Calculated properties

Formula  Symmetry  System  measured  Method  Remark  Result
BaCdTiSe4  No. 11  +2% (100) biaxial strain  -  GGA-PBEsol  -  computed direct band gap 1.425 eV
chalcopyrite-type CuPN2  -  +0.8% (100) biaxial strain  -  r²SCAN  -  computed direct band gap 2.426 eV
In4Ga2AlAs7  No. 5  +0.8% (001) biaxial strain  -  HSE  -  computed direct band gap 0.814 eV; strain energy per atom 1.185 meV per atom; mean biaxial stress (tension positive) 0.942 GPa
C22H4F8O2  P-1  at 4 GPa  -  PBEsol+D3(BJ)  -  computed direct band gap 1.695 eV
I2Br  C2  -1% uniaxial strain along [100]  -  HSE06+D3  doubtful: it relaxed to a cell whose proportions differ from the given one's by over 8%  computed direct band gap 2.550 eV; direction-averaged hole mass mh (harmonic mean) 1.506 m₀; strain energy per atom 0.145 meV per atom; uniaxial stress σ (positive in tension) -0.043 GPa
Ruddlesden-Popper Sr2SnO4  I4/mmm  at 1.5 GPa  Sr2SnO4 (Cmce) at ambient pressure: optical gap 4.6 eV (roughly, at an unstated temperature, by optical absorption)  HSE  -  computed direct band gap 5.027 eV; direction-averaged hole mass mh (harmonic mean) 1.329 m₀
In3PAs2  No. 119  -  In3PAs2 (alloy, F-43m): band gap 0.7 eV (0 K, transmission edge and photoluminescence)  evGW0@r²SCAN  -  computed direct band gap 0.602 eV
LiAg2InCl6  R3  on the lattice of LiAg2BiCl6  -  r²SCAN-L  -  computed direct band gap 2.221 eV
AgF2H  R-3m  +1% biaxial strain in the (0001) plane  -  HSE  -  computed direct band gap 3.494 eV
Cd3Be3S2Se4  No. 156  -  -  HSE  -  computed direct band gap 2.084 eV; direction-averaged hole mass mh (harmonic mean) 0.556 m₀
B5AlP5As  No. 156  -  -  M06-SX  -  computed direct band gap 2.092 eV
LiBaBiICl5  P1  -  -  HSE  -  computed direct band gap 4.411 eV